DFT results

hexagonal gallium(III) phosphide, shear strain of +2.25% between the [11̄00] and [112̄0] directions
functional: DD-r2SCANH
computed band-gap energy: 2.03 eV
experimental value: GaP (P63mc): band gap 2.19 eV (nanostructure, film, 10 K, photoluminescence excitation)

Rb₂Ag₂ZrSe₄ (C222)
functional: DFT-PBEsol
hole effective mass (harmonic mean over directions): 0.950 m_0
median optical excitation energy: 4.713 eV